Computed values

1. monoclinic Mo₂ZnMgO₈ (#3): PBEsol average volume per atom 10.8 A^3/atom
2. Ta6CrMo5 (Immm): CHGNet 0.3.0 (machine-learned potential) average volume per atom 16.5 A^3/atom
3. Hf4BC3 (Pm-3m): MS2 average volume per atom 12.6 A^3/atom
4. orthorhombic BiIn₃Ni₂ (#42): PET-OMat-S (machine-learned potential) average volume per atom 19.8 A^3/atom
5. cubic Co₄RuNb (#216): MACE-MPA-0 (machine-learned potential) average volume per atom 12.4 A^3/atom
6. wurtzite ZnTe (P63mc), -2% uniaxial strain along [11-20]: r2SCAN average volume per atom 28.3 A^3/atom; vs measured: unstrained ZnTe (P63mc): volume 27.59 Å³/atom (diffraction)
7. trigonal Ti₂Mo₂S₃Te₅ (#156): r²SCAN+rVV10 average volume per atom 23.4 A^3/atom
8. Si4H8N2S2 (C2/c), -1% biaxial strain in the (100) plane: rVV10 average volume per atom 13.6 A^3/atom
9. orthorhombic Lu₂O₂Cl₅ (#65): r2SCAN average volume per atom 24.8 A^3/atom
10. tetragonal SnBa₂GeO₆ (#123): rSCAN average volume per atom 13.1 A^3/atom
11. tetragonal TaW₅ (#123), -2% biaxial strain in the (001) plane: r2SCAN average volume per atom 15.9 A^3/atom
12. orthorhombic AlAgS₂ (#33), +1.5% uniaxial strain along [001]: HSE12s average volume per atom 21.6 A^3/atom; vs measured: unstrained AlAgS2 (P3m1): volume 18.14 Å³/atom (diffraction)
13. trigonal Ga₂Pt₂ScAl (#164): r²SCAN-L average volume per atom 16.2 A^3/atom
14. C13H6S12 (P-1), at 0.5 GPa: rVV10 average volume per atom 14.5 A^3/atom; vs measured: C13H6S12 (P-1) at ambient pressure: volume 15.35 Å³/atom (150 K, diffraction)
15. orthorhombic VTi₃N₂ (#74): r2SCAN average volume per atom 11.9 A^3/atom
16. monoclinic HgN₂ (#12), at 2 GPa: PBEsol (remark: doubtful: the cells may differ in a second way, such as a distortion that only some of them made, so their differences needn't come from the stated change) average volume per atom 18.4 A^3/atom
17. CsRbMgFeH6 (P3m1): r2SCAN average volume per atom 15.7 A^3/atom
18. monoclinic RuLiO₃ (#11): PBEsol average volume per atom 11.6 A^3/atom
19. Lu5Se4O (I4/mmm): r²SCAN+D3(BJ) average volume per atom 20.3 A^3/atom
20. monoclinic Sn₄Se₃S (#5): SCAN+rVV10 average volume per atom 27.4 A^3/atom
21. orthorhombic RhCo (#62): PBEsol average volume per atom 12.1 A^3/atom
22. cubic Ir₄N (#221): MACE-MPA-0 (machine-learned potential) average volume per atom 12.8 A^3/atom
23. cubic Sn₃Ge₅ (#215): SCAN average volume per atom 27.1 A^3/atom
24. La2IrGe (P21/m): SevenNet-0 (machine-learned potential) (remark: doubtful: it relaxed to a cell whose proportions differ from the given one's by over 8%) average volume per atom 26.3 A^3/atom